LiZnGe$_{2}$N$_{4}$ [#82] was studied in r2SCAN+rVV10, where its highest magnetic moment on any atom equals 0.19 Bohr magnetons, its net magnetization equals 0.13 T, its magnitude of the spin polarization at the Fermi level equals 97 % and its magnetic energy difference ΔE = E$_{other}$ − E$_{FM}$ (lowest-energy other order) equals 6 meV per magnetic atom.

Sr3RuO5 [P4/mbm] was studied in r²SCAN (remark: the magnetic order is undecided), where its highest magnetic moment on any atom equals 1.10 Bohr magnetons, its net magnetization equals 0.18 T, its magnitude of the spin polarization at the Fermi level equals 100 % and its magnetic energy difference ΔE = E$_{other}$ − E$_{FM}$ (lowest-energy other order) equals 0.0 meV per magnetic atom.

Na3Li3Fe2F12 [Ia-3d] was studied in r²SCAN (remark: the magnetic order is undecided), where its highest magnetic moment on any atom equals 4.04 Bohr magnetons, its net magnetization equals 0.00 T and its magnetic energy difference ΔE = E$_{other}$ − E$_{FM}$ (lowest-energy other order) equals -1 meV per magnetic atom.

Ti$_{3}$CdC$_{2}$ [#156] was studied in r²SCAN (remark: the magnetic order is undecided), where its highest magnetic moment on any atom equals 0.13 Bohr magnetons, its net magnetization equals 0.00 T, its magnitude of the spin polarization at the Fermi level equals 1 % and its magnetic energy difference ΔE = E$_{other}$ − E$_{FM}$ (lowest-energy other order) equals 0.0 meV per magnetic atom.

Within r2SCAN+U, Cu$_{5}$ZnPt$_{2}$O$_{8}$ [#71] (remark: the magnetic order is undecided) is found to have a highest magnetic moment on any atom of 0.68 Bohr magnetons, a net magnetization of 0.06 T and a magnetic energy difference ΔE = E$_{other}$ − E$_{FM}$ (lowest-energy other order) of -21.5 meV per magnetic atom.

Within r²SCAN, Cu10Mn3S8 [Cc] (remark: the magnetic order is undecided) is found to have a highest magnetic moment on any atom of 4.16 Bohr magnetons, a net magnetization of 0.00 T and a magnetic energy difference ΔE = E$_{other}$ − E$_{FM}$ (lowest-energy other order) of -122 meV per magnetic atom.

Within r2SCAN+U, TlCoPO$_{4}$ [#4] (remark: the magnetic order is undecided) is found to have a highest magnetic moment on any atom of 2.52 Bohr magnetons, a net magnetization of 0.00 T and a magnetic energy difference ΔE = E$_{other}$ − E$_{FM}$ (lowest-energy other order) of -1 meV per magnetic atom.

inverse trirutile Cr$_{2}$TeO$_{6}$ was studied in r2SCAN+U, where its highest magnetic moment on any atom equals 2.40 Bohr magnetons, its net magnetization equals 0.00 T and its magnetic energy difference ΔE = E$_{other}$ − E$_{FM}$ (lowest-energy other order) equals -25 meV per magnetic atom. In the lab, it shows an ordered moment of 2.45 μB (powder, for Cr, 4.2 K, neutron diffraction).

Within r²SCAN, W$_{2}$Tc$_{5}$Ge$_{2}$ [#63] is found to have a highest magnetic moment on any atom of 1.40 Bohr magnetons, a net magnetization of 0.00 T, a magnitude of the spin polarization at the Fermi level of 0.00 % and a magnetic energy difference ΔE = E$_{other}$ − E$_{FM}$ (lowest-energy other order) of -83 meV per magnetic atom.

Within r²SCAN, CoTiN2 [C2/m] (remark: the magnetic order is undecided) is found to have a highest magnetic moment on any atom of 0.98 Bohr magnetons, a net magnetization of 0.00 T and a magnitude of the spin polarization at the Fermi level of 0.00 %.

Within r²SCAN, CuZn2Sb2O8 [C2/m] is found to have a highest magnetic moment on any atom of 0.68 Bohr magnetons, a net magnetization of 0.00 T and a magnetic energy difference ΔE = E$_{other}$ − E$_{FM}$ (lowest-energy other order) of -3 meV per magnetic atom.

CoNi$_{6}$Pd [#225] was studied in r²SCAN, where its highest magnetic moment on any atom equals 1.99 Bohr magnetons, its net magnetization equals 0.86 T, its magnitude of the spin polarization at the Fermi level equals 68 % and its magnetic energy difference ΔE = E$_{other}$ − E$_{FM}$ (lowest-energy other order) equals 81 meV per magnetic atom.

Li$_{3}$Rh$_{2}$ [#194] was studied in r²SCAN (remark: the magnetic order is undecided), where its highest magnetic moment on any atom equals 0.29 Bohr magnetons, its net magnetization equals 0.00 T, its magnitude of the spin polarization at the Fermi level equals 0.00 % and its magnetic energy difference ΔE = E$_{other}$ − E$_{FM}$ (lowest-energy other order) equals -2 meV per magnetic atom.

La8YCd [P4/m] was studied in r²SCAN, where its highest magnetic moment on any atom equals 0.34 Bohr magnetons, its net magnetization equals 0.00 T, its magnitude of the spin polarization at the Fermi level equals 0.00 % and its magnetic energy difference ΔE = E$_{other}$ − E$_{FM}$ (lowest-energy other order) equals -19.3 meV per magnetic atom.

Fe$_{2}$CoP$_{6}$ [#10] was studied in r²SCAN (remark: the magnetic order is undecided), where its highest magnetic moment on any atom equals 0.77 Bohr magnetons, its net magnetization equals 0.06 T, its magnitude of the spin polarization at the Fermi level equals 34 % and its magnetic energy difference ΔE = E$_{other}$ − E$_{FM}$ (lowest-energy other order) equals -6.7 meV per magnetic atom.

Fe$_{3}$Al [#225] was studied in r²SCAN, where its highest magnetic moment on any atom equals 2.64 Bohr magnetons, its net magnetization equals 1.79 T, its magnitude of the spin polarization at the Fermi level equals 71 % and its magnetic energy difference ΔE = E$_{other}$ − E$_{FM}$ (lowest-energy other order) equals 121 meV per magnetic atom. Measurements on it find an ordered moment of 2.14 μB (D03, for Fe, the other Fe site, not Fe1) and a saturation magnetisation of 1.4 T.